First-principles data

We ran DFT-LDA on Ag₂AlGaTe₄ (silver aluminum gallium telluride) (I4̄, tetragonal) and found that its mean electron mass is 0.05 m_e.

When Cd substituting for In in InGa3Se4 (P3m1) (1 in 4) is calculated with PBE+D3(BJ) (remark: doubtful), the net spin moment of the cell is 0.215 μB and the largest spin moment on one atom is 0.043 μB.

We ran DFT (PBE) on Cu substituting for Ni in Ni2AgSn (Fm-3m) (1 in 16) and found that its density of states within about 0.4 eV of the Fermi level is 0.572 states/eV per atom.

When a (100)-oriented Al₃As₂P surface (I4̄m2, tetragonal) (film thickness 10.0 Å) is calculated with PBEsol+D3(BJ) (remark: doubtful: it includes the strain energy of another functional's geometry), the surface energy is 1.17 J/m2.

We ran PBEsol+D3(BJ) on the (110) surface of Cu (Fm-3m) (6.3 Å film) (remark: doubtful: it includes the strain energy of another functional's geometry) and found that its surface energy is 2.82 J/m2. When Cu (Fm-3m) is measured, the mean surface energy is 1.75 J/m² (in ultra high vacuum or helium).

We ran DFT (PBE) on a (112̄0)-oriented Ge₄SiSn surface (P3m1, trigonal) (H-terminated 8.3 Å slab) and found that its surface energy relative to the bulk and H2 molecules is 0.242 J/m².

We ran DFT-LDA on a (112̄0)-oriented Ge₃SSeTe surface (P3m1, trigonal) (film thickness 6.0 Å) and found that its electron affinity is 4.37 eV.

We ran PET-OMat-S (machine-learned potential) on TiPdSi₂ (titanium palladium silicide) (P2₁/m, monoclinic) and found that its lowest optical phonon at the zone centre (negative if imaginary) is 81.98 cm⁻¹.

When a neutral Ta-on-Mo antisite in TaWMoN3 (R3) (24-atom cell) is calculated with DFT (PBE), the density of states within about 0.4 eV of the Fermi level is 0.448 states/eV per atom.

We ran DFT-LDA on a (001)-oriented m-zirconium dioxide surface (film thickness 7.8 Å) and found that its electron affinity is 3.82 eV. As measured, ZrO2 (phase not stated) has an electron affinity of 2.4 eV.

We ran DFT-LDA on Sn substituting for Ge (next to 4 Ge) in Ge2Si (I-4m2) (1 in 20) and found that its theoretical widest gap near the Fermi level is 0.452 eV and its theoretical gap between filled and empty levels is 0.452 eV.

When a sheet of BiSb3Se6 (Cm) (1 layer) is calculated with MACE-MPA-0+D3(BJ) (machine-learned potential), the cleavage energy is 0.35 J/m2.

When Nb substituting for Hf (site 1 of 2) in C₂HfSi (Cm, monoclinic) (at a (112̄0) biaxial strain of -1.5% (ordered structure's axes), site fraction 1/8) is calculated with DFT (PBEsol) (remark: doubtful: it includes the strain energy of another functional's geometry), the substitution energy is 0.76 eV.

When a neutral Nb-on-Zr antisite defect (next to 6 N) in CN₄Nb₃Zr₂ (Cm, monoclinic) (supercell of 30 atoms) is calculated with vdW-DF2, the density of states within about 0.4 eV of the Fermi level is 0.357 states/eV per atom.

We ran DFT (PBEsol) on a (001) film of CrB (about 9 Å thick, with Nb for the outermost Cr) and found that its mean distance to the nearest neighbour is 1.953 Å, its height between the outermost atoms is 7.687 Å and its distance from a replaced site to the nearest atom of the rest of the film is 2.221 Å.

We ran DFT (PBEsol) on the (100) surface of PtIrGeSi (Pmn21) (7.2 Å film) and found that its mean distance to the nearest neighbour is 2.369 Å, its distance between the film's outermost nuclei is 5.915 Å and its shortest distance between two atoms is 2.321 Å.

We ran DFT (PBEsol) on Se substituting for N in CNTaZr (P4/mmm, tetragonal) (1 out of 8) and found that its substitution energy is 4.79 eV.

When a thin (110)-oriented layer of zinc(II) selenide (ZnSe) (approximately 12 Å thick, with Te on the outermost Se sites) is calculated with WC, the electron affinity is 3.77 eV.

When the (101̄0) facet of magnesium telluride (MgTe) (P6₃mc, hexagonal) (film thickness 8.0 Å) is calculated with PBE0@PBE, the theoretical smallest direct gap is 3.514 eV. Measurements on bulk MgTe (F-43m) find a band gap of 3.67 eV (2 K).

When Ga substituting for Au (site 1 of 3) in Au-Cu-Sn compound Au₃CuSn₄ (P2/m, monoclinic) (16.7% Ga-doped) is calculated with r2SCAN meta-GGA (remark: doubtful: the k-mesh, or the interpolation on it, may be too coarse), the density of states within about 0.4 eV of the Fermi level is 0.353 states/eV per atom.

When a (100)-oriented As₂In₃P surface (I4̄m2, tetragonal) (film thickness 8.5 Å) is calculated with rev-vdW-DF2 (remark: doubtful: it includes the strain energy of another functional's geometry), the surface energy is 0.62 J/m2.

We ran MACE-MPA-0 (machine-learned potential) on Se substituting for S in NaInS₂ (sodium indium sulfide) (R3̄m, rhombohedral) (1 out of 14) and found that its substitution energy is 0.16 eV.

We ran PBE+D3(BJ) on a two-dimensional structure of ordered W₀.₅Mo₀.₅Te₂ (Pmn2₁, orthorhombic) (3L) and found that its mean distance to the nearest neighbour is 2.740 Å, its height between the outermost atoms is 17.69 Å and its mean spacing of the layers is 6.771 Å.

We ran DFT (PBEsol) on a (001)-oriented B27 iron monoboride surface (film thickness 7.9 Å) and found that its mean distance to the nearest neighbour is 1.910 Å, its distance between the film's outermost nuclei is 6.938 Å and its shortest distance between two atoms is 1.678 Å.

When Rb₃AgCr₂O₈ (rubidium silver chromium oxide) (P3̄m1, trigonal) is calculated with vdW-DF-cx (remark: doubtful), the hole mass (harmonic mean over directions) is 5.573 m_e.

When CHf₃N₂ (C2/c, monoclinic) is calculated with r²SCAN+D3(BJ)-ATM (remark: doubtful), the density of states within about 0.4 eV of the Fermi level is 0.213 states/eV per atom.

When W3MoS4Te3Se (Pm) is calculated with MACE-MPA-0+D3(BJ) (machine-learned potential), the energy of formation is -0.57 eV/atom.

We ran PW91 on a (010)-oriented As₃Ga₂In₂P surface (Cm, monoclinic) (film thickness 4.1 Å) (remark: doubtful: it includes the strain energy of another functional's geometry) and found that its surface energy is 0.39 J/m2.

When B substituting for C (next to 6 Hf) in Hf₃TaC₄ (hafnium tantalum carbide) (R3̄m, rhombohedral) (1 out of 16) is calculated with DFT (PBE), the density of states within about 0.4 eV of the Fermi level is 0.220 states/eV per atom.

We ran PW91 on the (010) facet of cobalt arsenide (CoAs) (Pnma, orthorhombic) (film thickness 5.1 Å) and found that its density of states within about 0.4 eV of the Fermi level is 0.931 states/eV per atom.

We ran SevenNet-l3i5 (machine-learned potential) on NaLiCu₂O₄ (sodium lithium copper oxide) (P1̄, triclinic) and found that its transverse speed of sound in a polycrystal is 2.735 km/s and its elastic Debye temperature is 409.5 K.

We ran r2SCAN meta-GGA on a (010)-oriented AsSSe₂Tl₃ surface (Cm, monoclinic) (film thickness 9.6 Å) and found that its surface energy is 0.24 J/m2.